DFT results

Crystal, Symmetry, Functional, Remark, Formation energy [eV/atom], experiment
1T-SnS2, -, r2SCAN+D3(BJ), -, -0.6, formation enthalpy -40 kcal/mol (berndtite)
MnHfCl6, R-3, PBEsol, -, -1.5, -
Cs2MnF2Cl4, "I4/mmm, tetragonal", r²SCAN, -, -2.2, -
Al4AsSb3, Pmm2, PBEsol, -, -0.2, -
Y3PtAl3Si2, "P-62m, hexagonal", SevenNet-0 (machine-learned potential), -, -0.9, -
Pb3CdSe2Te2, "R3m, rhombohedral", HSE06, -, -0.5, -
RbMgAs3O6, R3, PBEsol+D3, -, -1.5, -
GaBP2, "P3m1, trigonal", PBEsol, -, -0.2, -
CdZn5S4Te2, "P3m1, trigonal", SevenNet-0 (machine-learned potential), -, -0.6, -
LiFeZr2O6, "R3, rhombohedral", r²SCAN, -, -2.9, -
HfTiAg2, P4mm, PBEsol+SOC, doubtful: it includes the strain energy of another functional's geometry, -0.1, -
InCu2SiS4, "I-42m, tetragonal", rev-vdW-DF2, doubtful: it includes the strain energy of another functional's geometry, -0.5, -
PtAuGa, "P63/mmc, hexagonal", r²SCAN, -, -0.2, -
Sc4PAsBiSb, "P2/m, monoclinic", HSE06, -, -1.3, -
beta-Ti3Au, "Pm-3n, cubic", r2SCAN+D3(BJ)-ATM, -, -0.4, -
Cu2NiSn, P4/mmm, MS-B86bl, -, -0.1, "Cu2NiSn (alloy, Fm-3m): formation enthalpy -56.39 kJ/mol (298 K, tin solution drop calorimetry)"